{"compound": "Ca2Rb3CsH8", "space_group": "Amm2, #38", "method": "HSE", "ΔEf [eV per atom]": -0.36}
{"compound": "Al4ScLa3O12", "space_group": "Im-3m, #229", "method": "MACE-MPA-0 (machine-learned potential)", "ΔEf [eV per atom]": -3.34}
{"compound": "Ga2InTe3", "space_group": "Cm, #8", "method": "PET-OMat-S+D3(BJ) (machine-learned potential)", "ΔEf [eV per atom]": -0.30}
{"compound": "nickel bismuthide (NiBi)", "space_group": "Cmcm, #63", "method": "LDA", "remark": "doubtful: it includes the strain energy of another functional's geometry", "ΔEf [eV per atom]": 0.02, "lab value": "NiBi (hexagonal, P63/mmc): formation enthalpy -7.7 kJ/mol (298 K)"}
{"compound": "Co3OsGa", "space_group": "Cm", "method": "optPBE-vdW", "ΔEf [eV per atom]": 0.04}
{"compound": "Pt3PdCoFe5", "space_group": "Pmm2, #25", "method": "r²SCAN+rVV10", "remark": "doubtful: it includes the strain energy of another functional's geometry", "ΔEf [eV per atom]": -0.22}
{"compound": "bismuth niobate (BiNbO4)", "space_group": "I41/a, #88", "method": "HSE", "ΔEf [eV per atom]": -2.18}
{"compound": "TiTa3Si4", "space_group": "Cmc21, #36", "method": "HSE", "ΔEf [eV per atom]": -0.58}
{"compound": "MnRhCoZn", "space_group": "F-43m", "method": "GGA-PBEsol", "ΔEf [eV per atom]": -0.10}
{"compound": "Au3Rb2CsSb2", "space_group": "R-3m, #166", "method": "HSE", "ΔEf [eV per atom]": -0.53}
{"compound": "Al4CuNi2", "space_group": "Amm2, #38", "method": "HSE", "remark": "doubtful: it includes the strain energy of another functional's geometry", "ΔEf [eV per atom]": -0.46}
{"compound": "SbAt3", "space_group": "R-3, #148", "method": "rVV10", "ΔEf [eV per atom]": -0.42}
{"compound": "Zn2HgSeTe2", "space_group": "Pm, #6", "method": "r²SCAN", "ΔEf [eV per atom]": -0.48}
{"compound": "AlIn2Sc3N6", "space_group": "P2/m, #10", "method": "GGA-PBEsol", "ΔEf [eV per atom]": -1.10}
{"compound": "TaSnHfSe6", "space_group": "R3, #146", "method": "rev-vdW-DF2", "ΔEf [eV per atom]": -0.79}
{"compound": "Mg4Ir2GeSi", "space_group": "P-6m2", "method": "PET-OMat-S (machine-learned potential)", "ΔEf [eV per atom]": -0.52}
{"compound": "GaCuSrN", "space_group": "P4/nmm, #129", "method": "r²SCAN", "ΔEf [eV per atom]": -0.51}
{"compound": "Mo3W2S2Se8", "space_group": "Cm, #8", "method": "r²SCAN+D3(BJ)-ATM", "ΔEf [eV per atom]": -0.77}
{"compound": "Sn2In3IrLa3", "space_group": "P-62m, #189", "method": "r²SCAN+SOC", "ΔEf [eV per atom]": -0.81}
{"compound": "Al2Ga3N3As2", "space_group": "R3m, #160", "method": "PET-OMat-S (machine-learned potential)", "ΔEf [eV per atom]": -0.34}
{"compound": "Bi2CuRb5", "space_group": "R-3m, #166", "method": "AM05", "ΔEf [eV per atom]": -0.31}
{"compound": "AlCoRh2", "space_group": "Fm-3m, #225", "method": "rMS-RPBEl", "remark": "doubtful: it includes the strain energy of another functional's geometry", "ΔEf [eV per atom]": -0.55}
{"compound": "Hf2ZnSi", "space_group": "P21/m", "method": "GGA-PBEsol", "ΔEf [eV per atom]": -0.59}
{"compound": "Al3NiPt2TiHf2", "space_group": "Amm2, #38", "method": "OFR2", "ΔEf [eV per atom]": -0.89}
{"compound": "manganese gallate (MnGa2O4)", "space_group": "C2/m, #12", "method": "GGA-PBEsol", "remark": "not the ground state", "ΔEf [eV per atom]": -1.67}
{"compound": "Bi2Ni2HfMg", "space_group": "I-42d, #122", "method": "MS1", "remark": "doubtful: it includes the strain energy of another functional's geometry", "ΔEf [eV per atom]": -0.39}
{"compound": "wadsleyite (Mg2SiO4)", "space_group": "Imma", "method": "GGA-PBEsol", "ΔEf [eV per atom]": -2.85, "lab value": "formation enthalpy -2147 kJ/mol (powder, 298 K, drop-solution calorimetry)"}
{"compound": "BaZrO3", "space_group": "I4/mcm", "method": "SevenNet-0+D3(BJ) (machine-learned potential)", "ΔEf [eV per atom]": -3.35, "lab value": "BaZrO3 (cubic perovskite, Pm-3m): formation enthalpy -1779 kJ/mol (powder, 298.15 K, bomb calorimetry)"}
{"compound": "Mn3B2", "space_group": "P4/mbm", "method": "GGA-PBEsol", "ΔEf [eV per atom]": -0.44}
{"compound": "Hg3ZnSe2Te2", "space_group": "R3m", "method": "r²SCAN+rVV10", "remark": "doubtful: it includes the strain energy of another functional's geometry", "ΔEf [eV per atom]": -0.26}
{"compound": "MnNbLaGe2", "space_group": "I-4m2, #119", "method": "BEEF-vdW", "remark": "doubtful: it includes the strain energy of another functional's geometry", "ΔEf [eV per atom]": -0.46}
{"compound": "Ti2HfC", "space_group": "Cmmm, #65", "method": "BLYP", "remark": "doubtful: it includes the strain energy of another functional's geometry", "ΔEf [eV per atom]": -0.51}